DFT results

Calculations on the Sc-Cr-Pd compound ScCrPd6 (P4/mmm, #123) with r²SCAN yield a net spin moment of 0.00 μB/atom.
Calculations on rubidium potassium cobalt bromide (RbKCoBr4) (P2_1/m, #11) with r2SCAN+U+rVV10 yield an energy above the ground-state hull of 0.0 meV/atom and a mass per unit volume of 3.59 g/cm3.
Calculations on Sr3H5F (Cmcm, #63) with r²SCAN yield a first-neighbor distance r(Sr–H) of 2.34 Å, a nearest-neighbour H–H distance of 2.49 Å and a first-neighbor distance r(Sr–F) of 2.54 Å.
Calculations on platinum germanide (Pt2Ge) (I4/mmm, #139) with r²SCAN yield an interband ε_2 at 0.5 eV of 32, an interband ε_2 at 0.75 eV of 18, an interband ε_2 at 1 eV of 12, an interband ε_2 at 1.25 eV of 14, an interband ε_2 at 1.5 eV of 17 and an interband ε_2 at 2 eV of 15.
Calculations on palladium platinum antimonide (Pd2Pt8Sb) (C2/m, #12) with r²SCAN yield a DOS(E_F) (with SOC) of 1.10 per eV per atom.
With r²SCAN, we obtain for FeCo3Al4 (P4/mmm) an interband ε_2 at 0.5 eV of 31, an interband ε_2 at 0.75 eV of 30, an interband ε_2 at 1 eV of 31, an interband ε_2 at 1.25 eV of 25, an interband ε_2 at 1.5 eV of 23 and an interband ε_2 at 2 eV of 20.
With r²SCAN, we obtain for the Sr-Ag-Zn compound SrAg11Zn (C2/m, #12) an interband ε_2 at 3 eV of 2.0 and an interband ε_2 at 5 eV of 4.3.
With r²SCAN, we obtain for yttrium scandium silver nitride (Y2ScAgN) (P4/mmm, #123) a bare intraband plasma frequency ħω_p of 2.56 eV, a lowest principal unscreened plasma frequency of 2.05 eV, an energy of the lowest plasmon mode of 8.23 eV, a solar absorptance of an opaque sample of 56 %, a daylight transmission at 10 nm thickness of 34 % and a width of the photon-energy range with hyperbolic dispersion of 0.00 eV.
Calculations on lithium indium protactinium bromide (LiInPaBr6) (P-31c, #163) with r2SCAN+rVV10 yield a local magnetic moment on Pa of 0.97 μB.
Calculations on NaCl-type TmBi with r2SCAN+rVV10 yield a reflectance at a wavelength of 450 nm of 42 %, a reflectance at a wavelength of 550 nm of 42 %, a reflectance at a wavelength of 633 nm of 42 % and a reflectance at a wavelength of 650 nm of 42 %.
Calculations on Sr2CrSbO6 (C2/m, #12) with r2SCAN+U yield a highest spin moment in any atom-centred sphere of 2.43 μB. In experiments on Sr2CrSbO6 (P-1), the ordered moment is 2.368 μB (for Cr, 2 K, neutron powder diffraction).
Calculations on the Pt-Ga-Al compound Pt6GaAl (P4/mmm, #123) with r²SCAN yield an Al 3p orbital occupancy per atom of 2.1 and a centre of gravity of the occupied Al 3p states with respect to the Fermi energy of -5.06 eV.
Calculations on magnesium indium selenide (Mg3In2Se6) (R3, #146) with r2SCAN+rVV10 yield a ΔE_f of -1.08 eV atom⁻¹.
With r2SCAN+rVV10, we obtain for the 119Sn Mössbauer spectrum of CsNaSn2Br6 (R3) an average Mössbauer isomer shift (IS) referenced to CaSnO3 or SnO2 of 3.94 mm/s.
With r2SCAN+rVV10, we obtain for Cu2TeBr (P4mm, #99) a Cu 3d projected DOS at the Fermi level (states/eV per Cu atom) of 0.16, a Te 5s projected DOS at the Fermi level (states/eV per Te atom) of 0.012, a Te 5p projected DOS at the Fermi level (states/eV per Te atom) of 0.66 and a Br 4p projected DOS at the Fermi level (states/eV per Br atom) of 0.074.
Calculations on KAcSiSe4 (P2_1/m, #11) with r2SCAN+rVV10 yield a ΔE_f of -1.52 eV atom⁻¹.